Calculated properties

Crystal  Space group  System  Functional  Remark  Formation energy from the elements [eV per atom]  experimental value
Ca₂AlN₄  I4/mmm  -  LDA  doubtful: it includes the strain energy of another functional's geometry  -0.3  -
SrAgPd2Ga  I-4m2  -  r2SCAN+rVV10  -  -0.4  -
BiAlO2S  P4mm  -  r2SCAN  -  -1.8  -
FeMo3Al2  P3m1  -  PBEsol  not the ground state  -0.1  -
TiRuAl₂  P4/mmm  -  LDA  -  -0.5  -
MgYPt₂  P4/mmm  -  OFR2  -  -1.0  -
ordered InSb₀.₂₅P₀.₇₅  Pm3̄m  -  HSE06  doubtful: it includes the strain energy of another functional's geometry  0.1  -
In₂PtAg  P4/mmm  -  r2SCAN  -  -0.2  -
Y₂Co₂RhSn  C2/m  -  PBEsol  -  -0.4  -
NbCu₂Al  P6₃/mmc  -  SevenNet-0 (machine-learned potential)  -  -0.1  -
CsCaAs  P4/nmm  -  WC  -  -1.0  -
fluorite-type nickel disilicide  -  -  revTPSS  -  -0.4  formation enthalpy -86.5 kJ/mol (298 K)
Al₃P₂Sb  P4̄m2  -  HSE06  -  -0.5  -
Cs₃GaF₆  P1̄  -  PBEsol  -  -2.8  -
MgMn3STe3  Amm2  -  PBEsol  not the ground state  -0.2  -
CsTlGeCl5Br  Imm2  -  LDA  doubtful: it includes the strain energy of another functional's geometry  -1.3  -
BaSr₃Sb₂O  I4mm  -  HSE06  -  -1.7  -
Cu₂HgSnSTe₃  Cm  -  HSE06  -  -0.3  -
ordered Si₀.₅Ge₀.₂₅Sn₀.₂₅  R3̄m  -  optB86b-vdW  doubtful: it includes the strain energy of another functional's geometry  0.1  -
SnGe₉Si₂  P3m1  -  PBEsol  -  0.1  -
cesium nitrite (CsNO₂)  Cm  -  LDA  -  -1.3  CsNO2 (Pm-3m): formation enthalpy -0.921 eV/atom (298 K)
strontia (SrO)  P6₃/mmc  started as wurtzite  PBEsol  -  -2.7  SrO (Fm-3m): formation enthalpy -592 kJ/mol (298 K, Kubaschewski thermochemical tables)
BaSr₂WO₆  C2/m  -  PBEsol  -  -2.7  -
Zn₇S₆Se  R3m  -  PBEsol  -  -0.8  -
SrLiSb  P6̄m2  -  r2SCAN+SOC  -  -1.0  -
Ag₃PtCu₂Al₂  Fmmm  -  r2SCAN+SOC  -  -0.2  -
ScPdCuZn  F4̄3m  -  mBEEF  -  -0.6  -
Cu₂HgSnS₂TeSe  Cm  -  MACE-MPA-0 (machine-learned potential)  -  -0.2  -
RbHSe  P21/m  -  PBEsol  -  -0.7  -
zinc indium selenide (ZnIn₂Se₄)  P4̄2m  -  vdW-DF3-opt1  -  -0.6  -
aluminium arsenate (AlAsO₄)  Cmcm  -  SevenNet-l3i5 (machine-learned potential)  -  -1.9  AlAsO4 (P3121): formation enthalpy -1431.1 kJ/mol (298.15 K)
RaSrSe₂  R3̄m  -  r2SCAN+SOC  -  -2.3  -